Simulation summary

* ScAlO$_{3}$ (R-3c), P = 10 GPa: AM05 computed smallest direct gap 4.044 eV
* ordered Ba$_{0.5}$Sr$_{0.5}$Ti$_{0.5}$Zr$_{0.5}$O$_{3}$ (F-43m), (001) in-plane biaxial strain of -1.6%: PBEsol computed smallest direct gap 2.395 eV
* Pb$_{3}$Sn$_{3}$WO$_{12}$ (R3): HSE06@PBE computed smallest direct gap 3.602 eV
* Ba$_{3}$P$_{6}$N$_{8}$O$_{6}$ (P-3), strained +4.5% in shear between [1-100] and [11-20]: HSE06@PBE computed smallest direct gap 6.032 eV
* 1T-HfS$_{2}$: HSE06 computed smallest direct gap 2.695 eV
* ordered Hf$_{0.5}$Zr$_{0.5}$O$_{2}$ (Pc), [010] axis strained uniaxially by +2%: HSE06@PBE computed smallest direct gap 6.166 eV
* ordered Mg$_{0.25}$Zn$_{0.75}$S (Amm2): SCAN computed smallest direct gap 2.665 eV [observed: Mg0.25Zn0.75S (alloy, P63mc): band gap 3.95 eV (film, 300 K, optical transmission)]
* 2H-GaAs: PBEsol+D3(BJ) computed smallest direct gap 0.597 eV [observed: GaAs (zincblende, F-43m): band gap 1.42 eV (300 K, spectroscopic ellipsometry)]
* zinc-blende ZnSe (F-43m), +3% biaxial strain in the (001) plane, other dimensions held: GW (G0W0@PBE) computed smallest direct gap 2.012 eV [observed: unstrained ZnSe (zincblende, F-43m): band gap 2.7 eV (298 K)]
* ordered ZnS$_{0.5}$Se$_{0.5}$ (P3m1), P = 1.5 GPa: GLLB-SC computed smallest direct gap 2.844 eV
* Rb2TaNbO6 (P4/mmm), on the lattice of K2TaNbO6: optB88-vdW computed smallest direct gap 1.865 eV
* BaSeO$_{4}$ (F-43m), P = 2.5 GPa: HSE06@PBE computed smallest direct gap 5.315 eV
* Y$_{4}$AsO$_{4}$Cl (P2/m): PBE0@PBE computed smallest direct gap 2.698 eV
* Sc5InN6 (P2/m): r²SCAN computed smallest direct gap 0.912 eV
* vacancy-ordered double perovskite Cs$_{2}$PbCl$_{6}$: PBE0@PBE computed smallest direct gap 3.281 eV
* ordered Ca$_{0.5}$Sr$_{0.5}$SnO$_{3}$ (P4/mmm): HSE06@PBE computed smallest direct gap 4.289 eV